We ran PBEsol+D3 on anti-Ruddlesden–Popper Ba4As2O (space group I4/mmm, no. 139) and found that its volume is 32 Å3/atom.
We ran PBE on La4InSnSi4 (space group P4/m, no. 83) (1.5 GPa) and found that its volume is 25 Å3/atom.
We ran PBEsol on CoNiSi2 (space group P21) (-3.6% uniaxial strain along [100]) and found that its volume is 11 Å3/atom.
When MnFe2Pt2Ni7 (space group Pmmm, no. 47) (under uniaxial strain of +1% in the [001] direction) is calculated with PET-OMat-S (machine-learned potential), the volume is 12 Å3/atom.
We ran r2SCAN on CdSnHg2S4 (space group Pmmm, no. 47) and found that its volume is 22 Å3/atom.
We ran PET-OMAD-S (machine-learned potential) on ScTaMo2 (space group P2/m) (+1% biaxial strain in the (001) plane) and found that its volume is 17 Å3/atom.
When hcp silver is calculated with SevenNet-l3i5 (machine-learned potential), the volume is 18 Å3/atom. In the lab, Ag (P63/mmc) shows a volume of 17.81 Å³/atom (diffraction).
When tetragonal sodium tantalate is calculated with PET-MAD-S 1.6+D3(BJ) (machine-learned potential), the volume is 12 Å3/atom. When NaTaO3 (Pnma) is measured, the volume is 12.54 Å³/atom (diffraction).